ZnO [F-43m], -2% biaxial strain in the (001) plane | PBE0@PBE | calculated E_g (direct) 3.156 eV [measured: unstrained ZnO (zinc blende, F-43m): band gap 3.27 eV]
elpasolite Cs2F6NaSc | HSE06 | calculated E_g (direct) 9.486 eV
rock-salt SrSe [Fm-3m], -0.8% uniaxial strain along [110] | PBE0@PBE | calculated E_g (direct) 4.380 eV [measured: unstrained SrSe (NaCl structure, Fm-3m): smallest direct gap 4.47 eV (2 K, at X)]
BInN2 [P-4m2, tetragonal], -1% isotropic strain within the (110) plane | HSE06@PBE | calculated E_g (direct) 2.039 eV
plumbous fluoride [Fm-3m, cubic] | GGA-PBEsol | calculated E_g (direct) 4.459 eV [measured: band gap 5.84 eV (298 K, reflectance)]
magnesium carbodiimide [R-3m, rhombohedral], +1.2% isotropic strain within the (0001) plane | r²SCAN | calculated E_g (direct) 5.118 eV
Li3As [P63/mmc], +3% uniaxial strain along [0001] | GW (G₀W₀@PBE) | calculated E_g (direct) 2.344 eV
rock-salt lithium hydride, at p = 20 GPa | GGA-PBEsol | calculated E_g (direct) 2.344 eV
wurtzite zinc monosulfide [P63mc, hexagonal] | r²SCAN | calculated E_g (direct) 2.891 eV [measured: band gap 3.91 eV (2H, 2 K, gap at Gamma)]
3C-carborundum [F-43m, cubic], strained +3.6% in shear between [001] and [110] | PBE0 | calculated E_g (direct) 6.217 eV [measured: unstrained SiC (3C, F-43m): smallest direct gap 6.0 eV (298 K)]
ZB gallium monoarsenide, -1.5% isotropic strain within the (111) plane | HSE06@PBE | calculated E_g (direct) 1.238 eV [measured: unstrained GaAs (cubic, F-43m): band gap 1.4 eV (298 K)]
AlIn3P4 [P3m1, trigonal] | GGA-PBEsol | calculated E_g (direct) 1.043 eV [measured: AlIn3P4 (alloy, P63mc): band gap 2.05 eV (nanostructure, 300 K, cathodoluminescence)]
zinc-blende boron monoarsenide, +1.2% isotropic strain within the (111) plane | HSE06 | calculated E_g (direct) 3.992 eV [measured: unstrained BAs (zinc blende, F-43m): smallest direct gap 4.12 eV (300 K, spectroscopic ellipsometry)]
rock-salt lead monoselenide | WC | calculated E_g (direct) 0.151 eV [measured: smallest direct gap 0.29 eV (rocksalt, 300 K)]
wurtzite aluminium nitride [P63mc, hexagonal], -2% isotropic strain within the (0001) plane | GW (G₀W₀@PBEsol) | calculated E_g (direct) 6.223 eV [measured: unstrained AlN (adamantine, P63mc): band gap 6.2 eV (300 K)]
MgZnSSe [P3m1], at 6 GPa | LDA (VWN) | calculated E_g (direct) 1.766 eV
zinc-blende cadmium monosulfide [F-43m, cubic], uniaxial strain ε = +2.4% along [111] | GW (G₀W₀@PBE) | calculated E_g (direct) 1.845 eV [measured: unstrained CdS (cubic, F-43m): band gap 2.5 eV (298 K)]
InN2Sc [P4/mmm, tetragonal], strained +1.2% in shear between [001] and [110] | GW (G₀W₀@PBE) | calculated E_g (direct) 1.479 eV
otavite (cadmium(II) carbonate) [R-3c, rhombohedral] | HSE06@PBE | calculated E_g (direct) 5.494 eV
strontium nitride chloride [R-3m, rhombohedral] | HSE06@PBE | calculated E_g (direct) 3.015 eV
fluorite calcium difluoride, at p = 4 GPa | HSE06 | calculated E_g (direct) 10.04 eV [measured: CaF2 (Fm-3m) at ambient pressure: smallest direct gap 12.1 eV (far-UV reflectance)]
HfNiGe [F-43m], -2.4% biaxial strain in the (001) plane | GW (G₀W₀@PBEsol) | calculated E_g (direct) 1.784 eV
2H delafossite silver indium oxide | GGA-PBE | calculated E_g (direct) 0.811 eV [measured: AgInO2 (3-layer polytype, R-3m): smallest direct gap 3.0 eV (powder, diffuse reflectance)]
rock-salt strontium monoxide [Fm-3m, cubic], +2.25% equibiaxial strain in (001), other strain components zero | LDA | calculated E_g (direct) 3.155 eV [measured: unstrained SrO (NaCl structure, Fm-3m): smallest direct gap 5.79 eV (2 K, at X)]